HISS gives an atomically thin sheet of Sc₂O₂ClBr (space group Pmm2) (1-layer slab) a calculated VBM–CBM gap of 5.56 eV.
HISS predicts that the (100) surface of InAl2N3 (space group Imm2) (9.6 Å film) has a calculated VBM–CBM gap of 3.22 eV.
LDA predicts that TiAl (space group Pmma) has a calculated VBM–CBM gap of 0.00 eV. Experimentally, TiAl (P4/mmm) has a band gap of 0 eV (metallic, no gap).
HSEsol gives an atomically thin sheet of Cu₂SnCl₆ (space group R3̄) (2 ML) a calculated VBM–CBM gap of 2.34 eV.
HSE06 predicts that the (1 0 1) surface plane of Y₆In₃O₂ (space group I4/mmm) (9.1 Å thick) has a calculated VBM–CBM gap of 0.00 eV.
HSE06 predicts that the (0 0 1) surface plane of Na₄UO₅ (space group I4/m) (9.2 Å thick) has a calculated VBM–CBM gap of 3.88 eV.
LDA predicts that the (0 1 0) surface plane of NbMo₄ (space group Fmmm) (6.7 Å thick) has a calculated VBM–CBM gap of 0.00 eV.
PBEsol predicts that Pd2CuIn4 (space group R-3m) has a calculated VBM–CBM gap of 0.00 eV.
PBEsol gives the (0 1 0) surface plane of Ga₂AlB₂P₅ (space group Cm) (7.1 Å thick) a calculated VBM–CBM gap of 0.87 eV.
PBEsol predicts that the (1 1 0) surface plane of Mn₂Fe₂PdNi₃ (space group P4/mmm) (5.6 Å thick) has a calculated VBM–CBM gap of 0.00 eV.
HSE06 gives the (100) surface of La2ScTe2S2 (space group I4/mmm) (4.8 Å film) a calculated VBM–CBM gap of 0.00 eV.
vdW-DF-C09 gives W₂Mo₂S₂Te₅Se (space group Cm) a calculated VBM–CBM gap of 0.85 eV.
PBEsol gives the (0 1 0) surface plane of PbSnS₂ (space group C2/m) (16.4 Å thick) (remark: doubtful: the cells may differ in a second way, such as a distortion that only some of them made, so their differences needn't come from the stated change) a calculated VBM–CBM gap of 0.49 eV. When bulk PbSnS2 (Pnma) is measured, the optical gap is 1.05 eV.
HSE06 gives the (11-20) surface of BaCa2Zn2Ga2 (space group R-3m) (11.4 Å film) a calculated VBM–CBM gap of 0.00 eV.
LDA predicts that CaLaZnIn (space group F4̄3m) has a calculated VBM–CBM gap of 0.00 eV.
HSE12 predicts that the (001) surface of PdTeI (space group P42/mmc) (5.6 Å film) has a calculated VBM–CBM gap of 0.00 eV.